Calculations on MgSc2GeO6 (space group R-3) with evGW@r2SCAN yield a theoretical min. direct gap of 8.200 eV.
With PBE0+SOC, we obtain for ZnSnO3 (space group Amm2) (lattice fixed to that of ZnGeO3) a theoretical min. direct gap of 2.966 eV. In experiments on unstrained ZnSnO3 (R-3), the band gap is 3.7 eV (powder, optical absorption).